With HSE06, we obtain for SrSnTeO6 (P312) a magnetic moment of 0.00 μB/atom. With RPBE, we obtain for the (101̄0) surface of Zr₅Sb₄ (P6₃/mcm, #193) an adsorption energy of H by RPBE of -1.11 eV. With r2SCAN, we obtain for Ba2Mg16Ga (R3m) a volume of 26.1 Å³/atom. Calculations on CaNbB₄ (Pbam, #55) with r2SCAN yield a calculated band gap of 0.00 eV. With r2SCAN+U, scaled to measurement, we obtain for Ba₃MgTa₂O₉ (P6₃/mmc, #194) an energy of Mn²⁺'s emission from r2SCAN+U of 1.69 eV. With TASK, we obtain for AgInAl₄Se₈ (C2, #5) a calculated excess of the least direct gap over the band gap in TASK of 0.04 eV. Calculations on AgAlTe2 (I-42d) with r2SCANh yield a volume of 30.6 Å³/atom. In experiments on it, the volume is 29.31 Å³/atom (diffraction). Calculations on Li₄Cr₂Ti₃V₃O₁₆ (P1, #1) with r2SCAN+U yield a bulk modulus of 132 GPa. Calculations on PtTe₅ (P3̄m1, #164) with r2SCAN+rVV10 yield a formation energy of -0.15 eV/atom. Calculations on Sc₁₅ZrMo₈O₄₈ (P1, #1) with r2SCAN yield a density of 4.52 g/cm³, an energy above competing phases of 55 meV/atom and a cohesive energy of 6.50 eV/atom. With r2SCAN, we obtain for the (310) surface of PbSnO₃ (I4/m, #87) a surface energy of 0.40 J/m2. Calculations on BaTe₄O₉ (C2/c, #15) with PBEsol ΔSCF, scaled to measurement yield an estimated energy of Ce³⁺'s lowest 4f-5d absorption of 3.81 eV.